Ga3Mo2S7 [#174] was studied in HSE06, where its calculated minimum direct band gap equals 2.23 eV and its calculated band-gap energy (incl. SOC) equals 2.03 eV.
Ti2TaCN2 [P63/mmc] was studied in r2SCAN, where its compression modulus equals 305 GPa.
Within r2SCAN, Au6Mg2Pd17Ti3 [#123] is found to have a G of 62 GPa and a Young's modulus (Y) of 165 GPa.
ThCr2Si2-type Ir2LaSi2 was studied in r2SCAN, where its cell volume per atom equals 18 Å^3/atom. As measured, it has a volume of 17.18 Å³/atom (diffraction).